DFT results

crystal	space group	system	functional	remark	result	experimental value
NaGa₄	I4/mmm, tetragonal	-	rev-vdW-DF2	doubtful: it includes the strain energy of another functional's geometry	formation energy -0.1 eV per atom	-
ordered Si₀.₅Sn₀.₅	R3m, rhombohedral	substitutional Sb impurity at the Sn site (next to 4 Sn), 1 in 16	MACE-MPA-0 (machine-learned potential)	-	substitution energy E_sub 0.0 eV	-
InSn₃	I4/mmm, tetragonal	-	PET-OMAD-S (machine-learned potential)	-	elastic stiffness constant C44 18.37 GPa; highest zone-center phonon frequency of the computed cell 112.1 cm-1; VRH Poisson's ratio 0.427; polycrystalline longitudinal sound velocity 2.866 km/s; isotropic aggregate V_S 1.020 km/s; Debye temperature from elastic constants 116.4 K	-
Ga₅AlAs₃Sb₃	R3, rhombohedral	substitutional Fe impurity at the Ga site (site 3 of 3), 1 in 10	GGA-PBEsol	-	cell parameter a 7.136 Å; c 20.73 Å; mean dopant-site bond length (CN = 4) 2.459 Å; relative change in volume per atom -1.228 %	-
SiGe₂N₄	P2₁/m, monoclinic	(010) facet, 4.5 Å film	SevenNet-0 (machine-learned potential)	-	specific surface energy 2.1 J/m^2	-
ZnHgSSe	R3m	(11-20) surface, 4.1 Å film	PBE0@PBE	-	electron affinity (EA) 3.3 eV	-
CuGaI4	C2/m	-	PET-OMat-S+D3(BJ) (machine-learned potential)	-	average volume per atom 30 Å3/atom	CuGaI4 (I-4): volume 35.91 Å³/atom (diffraction)
ordered Ge₀.₅Si₀.₅O₂	Cmmm, orthorhombic	-	HSE06@PBE	-	theoretical VBM–CBM gap 4.9 eV	-
fcc metallic silver	-	(110) facet, 8.8 Å film	EAM (force field)	-	specific surface energy 1.0 J/m^2	Ag (Fm-3m): mean surface energy 1.14 J/m²
ScInGaN₃	P3m1, trigonal	neutral N vacancy defect (next to 3 In and 3 Sc), 24-atom cell	GGA-PBE	doubtful: the moment doesn't fit the electron count, so bands are partly filled on this k-mesh	theoretical maximum gap around the Fermi energy 1.192 eV; theoretical occupied-unoccupied gap 0.000 eV	-
ordered Ta₀.₅Nb₀.₅As₀.₅P₀.₅	Imm2, orthorhombic	(100) facet, 10.1 Å film	PET-OMat-S (machine-learned potential)	-	specific surface energy 2.3 J/m^2	-
CaCoNiP₂	I4̄m2, tetragonal	(100) facet, 7.7 Å film	GGA-PBEsol	-	WF 4.0 eV	-